Simulation summary

Within HISS, AgCuAl2Se4 in I-42m is found to have an atomic volume of 23.0 Å^3/atom. InGa3P2Sb2 in P-4m2, #115 was studied in PET-MAD-S 1.6 (machine-learned potential), where its atomic volume equals 25.8 Å^3/atom. CuPt-ordered GaAlAs2 in R3m (at 2 GPa) was studied in MS2, where its atomic volume equals 22.4 Å^3/atom. Ta5Fe in P4/mmm, #123 was studied in LDA, where its atomic volume equals 16.0 Å^3/atom. Mg3V2O8 (magnesium orthovanadate) in Cmce, #64 (+0.5% biaxial strain in the (001) plane) was studied in PBEsol, where its atomic volume equals 11.1 Å^3/atom. Within HSE06, NiGa2Se4 in I-42m, #121 is found to have an atomic volume of 24.4 Å^3/atom. BaCoIn3 in Pm-3m, #221 was studied in r²SCAN, where its atomic volume equals 25.5 Å^3/atom. CaTl2Br4 in C2/m, #12 was studied in r²SCAN, where its atomic volume equals 34.7 Å^3/atom. Within r2SCAN+D3(BJ)+SOC, TaRh2B4 in Immm, #71 (+1.5% uniaxial strain along [001]) is found to have an atomic volume of 9.4 Å^3/atom. ZrNbMoN3 in P6322 was studied in HSE06, where its atomic volume equals 10.8 Å^3/atom. Within PBEsol, GaB2P2Sb in P3m1 (at 10 GPa) is found to have an atomic volume of 15.2 Å^3/atom. Within PET-OMAD-S (machine-learned potential), In2BP3 in I-4m2, #119 (-1.2% biaxial strain in the (001) plane) is found to have an atomic volume of 19.7 Å^3/atom. Cu2InAlSe4 in I-4 was studied in PET-OMat-S (machine-learned potential), where its atomic volume equals 23.7 Å^3/atom. Ca2Cu2SbAs in P-6m2, #187 was studied in HSE06, where its atomic volume equals 21.9 Å^3/atom. Ti2Rh4SiGe in Cmmm, #65 was studied in HSE06, where its atomic volume equals 13.7 Å^3/atom. Within r²SCAN, BaSi2 (barium silicide) in P4332, #212 (+1% biaxial strain in the (111) plane) is found to have an atomic volume of 25.9 Å^3/atom. Experiment gives unstrained BaSi2 (P-3m1) a volume of 25.20 Å³/atom (diffraction). Within PET-MAD-S 1.6+D3(BJ) (machine-learned potential), ZrTeS4 in P2/m, #10 is found to have an atomic volume of 23.8 Å^3/atom. Within HSE06, Sc2IrPd in Cmmm, #65 is found to have an atomic volume of 17.2 Å^3/atom. Within MACE-MPA-0+D3(BJ) (machine-learned potential), dolomite-type CdMgC2O6 in R-3, #148 is found to have an atomic volume of 10.5 Å^3/atom. Experiment gives it a volume of 10.30 Å³/atom (diffraction). Within r²SCAN, W2VSi6 in C222 is found to have an atomic volume of 13.1 Å^3/atom. ZrNiSi in C2/m, #12 was studied in SevenNet-0 (machine-learned potential), where its atomic volume equals 15.2 Å^3/atom. Within GFN1-xTB (tight binding), 10H-carborundum in P3m1, #156 (at 4 GPa) is found to have an atomic volume of 11.1 Å^3/atom. Experimentally, SiC (P3m1) at ambient pressure has a volume of 10.34 Å³/atom (diffraction). Within r2SCAN+D4, SrCa2TeO6 in R-3, #148 is found to have an atomic volume of 14.2 Å^3/atom. RuCuBi2O6 in R3, #146 (at 4 GPa) was studied in optPBE-vdW (remark: not the ground state), where its atomic volume equals 12.6 Å^3/atom. Within LDA, YSbO3 in R3m, #160 is found to have an atomic volume of 16.8 Å^3/atom. Within r2SCAN+rVV10, Pb3Sn2S2Se3 in R3m, #160 (-1% biaxial strain in the (11-20) plane) is found to have an atomic volume of 26.7 Å^3/atom. Ta2NiIrPt2Zn2 in C222, #21 (+1.6% biaxial strain in the (001) plane) was studied in CHGNet 0.3.0 (machine-learned potential), where its atomic volume equals 15.2 Å^3/atom. Within MACE-MPA-0 (machine-learned potential), MnPd2PtO6 in Cmmm, #65 (+1.5% biaxial strain in the (001) plane) is found to have an atomic volume of 11.9 Å^3/atom. NaMgRhH6 in F-43m was studied in r2SCAN+SOC, where its atomic volume equals 8.7 Å^3/atom. CaSc2Pt3 in P4/mmm, #123 was studied in MACE-MPA-0 (machine-learned potential), where its atomic volume equals 19.1 Å^3/atom. Within PBEsol, K2PbF2Cl2 in I4/mmm is found to have an atomic volume of 26.3 Å^3/atom. CsCl-type PdCu (-1% biaxial strain in the (111) plane) was studied in HSE06, where its atomic volume equals 13.3 Å^3/atom. When unstrained PdCu (Pm-3m) is measured, the volume is 13.34 Å³/atom (diffraction).